| crystal | space group | system | experiment | theory | remark | theoretical lowest direct bandgap [eV] |
|---|---|---|---|---|---|---|
| tetragonal PbTiO₃ | P4mm, no. 99 | uniaxial [100] strain of -3% | - | r2SCAN | - | 3.049 |
| GaN | - | - | band gap = 3.39 eV (bulk) | WC | - | 1.875 |
| Ca₅ZnO₆ | P6̄m2, no. 187 | (0001) biaxial strain, ε∥ = +3%, ε⊥ = 0 | - | PBE | - | 2.345 |
| ordered KSnAs₀.₅Sb₀.₅ | P3m1, no. 156 | - | - | HSE06 | doubtful: the step to a band edge, which was taken from another method's bands, may not hold here | 0.507 |
| ordered MoSSe₀.₅Te₀.₅ | P3m1, no. 156 | ε_biax = -1.5% in the (0001) plane | - | HSE06@PBE | - | 1.734 |
| BaPbZr₂O₆ | P4/mmm, no. 123 | uniaxial [001] strain of +0.8% | - | PBEsol | - | 3.391 |
| In₃SbTe₆ | - | two-dimensional structure, constrained to the Bi₃SbTe₆ lattice | - | HSE06 | - | 1.224 |
| ordered GeS₀.₂₅Se₀.₇₅ | P2₁, no. 4 | - | - | HSE06@PBE | - | 1.499 |
| ordered SnGe₁.₅Si₀.₅N₄ | C2/m, no. 12 | uniaxial [100] strain of +1.6% | - | HSE06@PBE | - | 2.124 |
| ordered Sc₀.₇₅Al₀.₂₅N | I4/mmm, no. 139 | ε_biax = +0.5% in the (001) plane | - | PBE | - | 0.368 |
| K₂PbSnBr₆ | P4/m, no. 83 | P = 4 GPa | - | HSEsol | - | 0.797 |
| ordered Sn₀.₂₅Ge₀.₅Si₀.₂₅O₂ | C2/m, no. 12 | ε_biax = +1.5% in the (001) plane | - | r²SCAN+D3(BJ) | - | 2.718 |
| SnS₂ | Fd3̄m, no. 227 | - | SnS2 (CdI2 type, P-3m1): smallest direct gap = 2.88 eV (single crystal, forbidden direct transitions, optical absorption) | PBE | - | 1.266 |
| SnC₂O₆ | C2, no. 5 | - | - | HSE06@PBE | - | 5.202 |
| La2YAl3O9 | P-3m1 | +1.6% uniaxial strain along [11-20], other dimensions held | - | PBE | - | 3.385 |
| ordered Ba₀.₅Ca₀.₅ZrO₃ | Pm, no. 6 | - | - | RPBE | - | 3.499 |
| Al2B3N5 | Cm | -4.5% biaxial strain in the (001) plane | - | GW (G₀W₀@PBE) | - | 4.201 |
| Cd₂ZrSiO₆ | Fm3̄m, no. 225 | constrained to the Cd₂TiSiO₆ lattice | - | PBEsol | - | 0.362 |
| ordered Mg₀.₅Zn₀.₅O | P3m1, no. 156 | uniaxial [112̄0] strain of -2.25% | Mg0.5Zn0.5O (alloy, P63mc): band gap = 4.5 eV (film) | PBE0@PBE | - | 3.804 |
| SeS₂ | C2, no. 5 | (010) biaxial strain, ε∥ = +2%, ε⊥ = 0 | - | GW (G₀W₀@PBE) | - | 2.180 |
| CaFCl | P4/nmm, no. 129 | ε_biax = +1.5% in the (001) plane | - | PBEsol0 | - | 7.830 |
| ordered ScGa₀.₅Al₀.₅O₃ | R3, no. 146 | - | - | PBEsol | - | 4.764 |
| HfZrO4 | Pmmn | +1.5% biaxial strain in the (001) plane, other dimensions held | - | r2SCAN | - | 4.633 |
| Al2TeSe | - | sheet | - | PBEsol | - | 1.877 |